DFT results

Task: estimate the r2SCAN+D3 result for dysprosium gallium garnet (Ga5Dy3O12).
Answer: high-frequency dielectric constant 3.85

As measured, TiO2 (P42/mnm) has an electronic permittivity of 7 (rutile, single crystal, direction not clearly stated).
Task: estimate the RPBE result for rutile TiO2.
Answer: high-frequency dielectric constant 7.81

As measured, CuI (F-43m) has an electronic permittivity of 5.5 (zincblende).
Task: estimate the r2SCAN0 result for γ-CuI.
Answer: high-frequency dielectric constant 4.69

In experiments on SrCl2 (Fm-3m), the electronic permittivity is 2.86 (single crystal, 300 K, from classical oscillator fit to measured reflectivity, far-infrared reflectivity).
Task: estimate the HSEsol result for fluorite-type SrCl2.
Answer: high-frequency dielectric constant 2.81

Q: What does HSE06 give for CoNb2O6 (Pbcn) (on the r2SCAN+D4 structure) (remark: on the structure from r²SCAN+D4)?
A: The high-frequency dielectric constant is 5.04.

In experiments on AgCl (Fm-3m), the electronic permittivity is 4.
Q: What does HSE06 give for chlorargyrite (AgCl)?
A: The high-frequency dielectric constant is 4.09.

In the lab, V2NaO5 (Pmmn) shows an electronic permittivity of 3.9 (single crystal, along c, 300 K, oscillator fit to infrared reflectivity).
Q: What does revPBE+D3 give for V2NaO5 (Pmmn)?
A: The high-frequency dielectric constant is 7.39.

Measurements on CdSiAs2 (I-42d) find an electronic permittivity of 11.6 (in the basal plane).
Q: What does r2SCAN with independent particles and r2SCAN's gap give for chalcopyrite CdSiAs2 (I-42d) (structure relaxed at the r²SCAN level)?
A: The high-frequency dielectric constant is 11.6.